Within HSE06+D3, AlGa₃Te₁₀ in P1, triclinic is found to have a density of 5.489 g/cm³, a mean distance to the nearest neighbour of 2.654 Å, a lattice constant a of 7.139 Å, a lattice constant b of 8.374 Å, a lattice constant c of 8.300 Å and a mean distance from Al to its 4 nearest neighbours of 2.643 Å. Within mBEEF, GaAl₄N₂P₃ in I-4m2, tetragonal is found to have a mean electron effective mass of 0.16 electron masses. a (100)-oriented Rb₂SiH₅F surface in I4mm, tetragonal (t_film = 11.4 Å) was studied in DFT-r2SCAN, where its calculated band gap equals 3.24 eV. Mn substituting for Cu in Ba2MgCu2 in P4/mbm (12.5% Mn) was studied in DFT-PBEsol, where its density of states within about 0.4 eV of the Fermi level equals 0.756 states/eV per atom, its spin polarisation near the Fermi level equals -14.63 %, its net spin moment of the cell equals 3.398 μB and its largest spin moment on one atom equals 3.698 μB. Pt₂ZnAu in C2/c, monoclinic was studied in DFT-r2SCAN, where its bulk modulus equals 197 GPa. a (001)-oriented LaAlGe₂ surface in Cmcm, orthorhombic (t_film = 4.7 Å) was studied in PET-OMAD-S (machine-learned potential), where its surface energy equals 0.48 J/m². As measured, bulk GeO2 (rutile, P42/mnm) has a band gap of 4.6 eV. The (100) surface of rutile GeO2 in P42/mnm (8.9 Å film) was studied in HSE06@PBE, where its calculated band gap equals 4.04 eV. Ti3Ta3Ge4 in Amm2 was studied in AM05, where its density of states within about 0.4 eV of the Fermi level equals 0.403 states/eV per atom. Ga at the Sn position in LiScPdSn in F-43m, cubic (on 1 of 8 sublattice sites) was studied in MACE-MPA-0 (machine-learned potential), where its substitution energy equals 0.46 eV. Within DFT-r2SCAN, Mg₄SnSe₅ in Imm2, orthorhombic is found to have a formation energy of -1.18 eV per atom. In the lab, Zn2In2S5 (R3m) shows a band gap of 2.7 eV (IIIa, 300 K, direct, E perpendicular to c, absorption). Zn2In2S5 in R3m was studied in HSE06+D3(BJ), where its calculated band gap equals 0.90 eV. Within rMS-RPBEl, a (100) film of CaMgBi (thickness: approx. 9 Å, indexing: ordered cell, substitution: Ba for outermost Ca) is found to have a work function of 2.97 eV. Within DFT-r2SCAN, Ag substituting for Ir (site 2 of 2) in V3MnIr4 in Cmmm (1 in 16) (remark: doubtful) is found to have a density of states within about 0.4 eV of the Fermi level of 0.723 states/eV per atom, a spin polarisation near the Fermi level of -21.56 %, a net spin moment of the cell of 1.184 μB and a largest spin moment on one atom of 3.489 μB. The neutral Mo vacancy (site 2 of 2) in Mo₂ZnO₄ in P-1, triclinic (supercell size: 42 atoms, reference: pure elements) was studied in BEEF-vdW (remark: doubtful: it includes the strain energy of another functional's geometry), where its formation energy equals 0.30 eV. Ge at the Si position in Sc₃Zn₄Si₂ in P31m, trigonal (on 1 of 6 sublattice sites) was studied in DFT-r2SCAN, where its density of states within about 0.4 eV of the Fermi level equals 0.350 states/eV per atom. The (001) surface of FeZn2 in Cmcm (8.4 Å film) was studied in DFT-HSE06, where its net magnetic moment equals 0.97 μB per atom. Neutral Ba on the Tl site (site 2 of 2) in BaSrTl₂I₆ in R3, rhombohedral (calculated in a cell of 30 atoms) was studied in PBEsol+D3(BJ), where its net spin moment of the cell equals 1 μB and its largest spin moment on one atom equals 0.091 μB. a (010)-oriented VNiGe surface in P2₁/m, monoclinic (t_film = 8.1 Å) was studied in DFT-r2SCAN, where its work function equals 4.66 eV. SrPbSe₂ in P4/mmm, tetragonal was studied in vdW-DF3-opt2, where its mean electron effective mass equals 0.15 electron masses. a (010)-oriented Pb₃S₂Se surface in P2₁/m, monoclinic (t_film = 12.0 Å) was studied in DFT-HSE06, where its calculated band gap equals 1.83 eV. Within PET-MAD-S 1.6 (machine-learned potential), CsKMg₂Sb₂ in P4mm, tetragonal is found to have an elastic constant C44 of 9.81 GPa, a Poisson's ratio (Hill average) of 0.218, a longitudinal speed of sound in a polycrystal of 3.118 km/s, a transverse speed of sound in a polycrystal of 1.873 km/s and an elastic Debye temperature of 189.4 K. Within r2SCAN+rVV10, Sb at the Al position in D0c Pt₃Al (on 1 of 8 sublattice sites) (remark: doubtful) is found to have a substitution energy of 2.03 eV. The (100) surface of MgRh2Ni in I-4m2 (7.5 Å film) was studied in vdW-DF, where its density of states within about 0.2 eV of the Fermi level equals 1.273 states/eV per atom. a (001)-oriented CaIrIn₄ surface in Pmma, orthorhombic (t_film = 14.9 Å) was studied in DFT-r2SCAN, where its work function equals 3.49 eV. a (10-10)-oriented Y₃RhPd₂Sn₃ surface in P-62m, hexagonal (t_film = 13.0 Å) was studied in DFT-PBEsol, where its calculated band gap equals 0.00 eV. Ti₅Fe₄Ga in P4/mmm, tetragonal was studied in SevenNet-0 (machine-learned potential), where its elastic constant C44 equals 3.29 GPa, its Poisson's ratio (Hill average) equals 0.453, its longitudinal speed of sound in a polycrystal equals 4.811 km/s, its transverse speed of sound in a polycrystal equals 1.405 km/s and its elastic Debye temperature equals 199.7 K. A sheet of Ga₄TeSeS₂ in Pm, monoclinic (2-layer) was studied in r2SCAN+D3(BJ)-ATM, where its cleavage energy equals 0.20 J/m². Within HISS, Ti5MnIr6 in P2/m (remark: not the ground state) is found to have a net magnetic moment of 0.38 μB per atom. a (010)-oriented Ta₂NiGe surface in P2₁/m, monoclinic (t_film = 3.6 Å) was studied in DFT-r2SCAN, where its density of states within about 0.2 eV of the Fermi level equals 0.754 states/eV per atom. As measured, WO3 (P21/c) has a volume of 13.22 Å³/atom (diffraction). Within PET-OMAD-S (machine-learned potential), ReO3-type tungstia is found to have a volume of 13.8 Å³ per atom. As measured, Pb2PdCl6 (P21/c) has a = 9.037, b = 6.224, c = 8.162 Å (single crystal, single-crystal X-ray diffraction, on the paper's own axes). Within DFT-HSE06, Pb₂PdCl₆ in P2₁/c, monoclinic is found to have a lattice constant a of 9.519 Å, a lattice constant b of 6.630 Å, a lattice constant c of 7.914 Å, a density of 4.878 g/cm³, a mean distance to the nearest neighbour of 2.552 Å and a β of the conventional cell of 89.51 °. The neutral Si vacancy (next to 3 Ge, 3 Mo, 2 Si and 2 Ta) in TaMo₃Ge₄Si₄ in Pm, monoclinic (supercell size: 24 atoms, reference: pure elements) was studied in DFT-PBEsol, where its formation energy equals 4.14 eV.